Simulation summary

crystal & symmetry & case & theory & volume per atom [Å^3/atom] & observed \\
\hline
monoclinic KNaO4Ti & C2/c & - & HSE06 & 13.5 & - \\
triclinic BeCN2 & P-1 & - & r2SCAN & 9.6 & - \\
Nb2WRe5N12 & P321 & no spin & r2SCAN & 11.3 & - \\
orthorhombic titanium nitride Ti28N33 & Fmmm & - & r2SCAN & 10.0 & - \\
hexagonal MoPo2 & P63/mmc & - & r2SCAN+rVV10 & 27.9 & - \\
rhombohedral Mo2Ni6O17Sb2 & R32 & - & r2SCAN+U+rVV10 & 11.8 & - \\
tetragonal Cu2Se4SiSr & I-42m & - & r2SCAN+rVV10 & 22.5 & - \\
V2Mn3As3 & P63/mcm & - & r2SCAN+rVV10 & 14.9 & - \\
monoclinic C5Hf6O & C2/m & - & r2SCAN & 12.4 & - \\
tetragonal Cu3Ga3P8S4Si5 & I-4 & - & HSE06 & 18.9 & - \\
AlTaN2 & P63/mmc & - & r2SCAN & 9.5 & - \\
Fe2P-type Pt2Ge & P-62m & - & r2SCAN & 15.5 & - \\
tetragonal lanthanum palladium selenide La3Pd4Se & P4/mmm & - & r2SCAN & 23.7 & - \\
CsTi24O6N21 & C2/m & - & r2SCAN & 10.9 & - \\
MgZn3TeS3 & P3m1 & - & r2SCAN+rVV10 & 22.2 & - \\
tetragonal HfNb4SbSi2 & I4/mcm & - & r2SCAN & 17.5 & - \\
RbCu3Se2 & P-3m1 & - & r2SCAN & 27.2 & - \\
trigonal AlC2Si & P-3m1 & - & r2SCAN & 10.6 & - \\
rhombohedral intermetallic Ti2NbTc2 & R-3m & - & r2SCAN & 15.6 & - \\
cubic BBiO3 & P213 & - & r2SCAN & 13.6 & BBiO3 (P21/c): volume 13.07 Å³/atom (diffraction) \\
monoclinic Ag2Li4Mg2Na3SrTe8 & C2 & - & r2SCAN & 28.1 & - \\
hexagonal InN35Si14Ta8W6 & P-6 & - & PBEsol & 12.1 & - \\
tetragonal tantalum tungsten rhenium boride Ta4WReB4 & P4/m & - & r2SCAN & 12.0 & - \\
hexagonal sodium copper selenide NaCuSe & P63/mmc & - & r2SCAN & 19.9 & NaCuSe (P4/nmm): volume 19.11 Å³/atom (diffraction) \\
cubic IMoSe & F-43m & - & r2SCAN+rVV10 & 24.3 & - \\
rhombohedral titanium iridium carbide Ti6Ir2C5 & R-3m & - & r2SCAN & 11.3 & - \\
triclinic gadolinium yttrium oxide Gd4Y12O23 & P1 & - & r2SCAN & 15.6 & - \\
hexagonal Al2CuF2Li3O4 & P63/mmc & - & r2SCAN & 8.6 & - \\
Mn2Cr5SbO12 & P-3m1 & - & r2SCAN & 10.8 & - \\
rhombohedral copper iridium telluride CuIrTe2 & R-3m & - & r2SCAN+rVV10 & 21.1 & - \\
rhombohedral C4Hf2Pb2SnZr4 & R3m & - & r2SCAN & 17.5 & - \\
rhombohedral CuITeZn & R3m & - & r2SCAN+rVV10 & 27.6 & - \\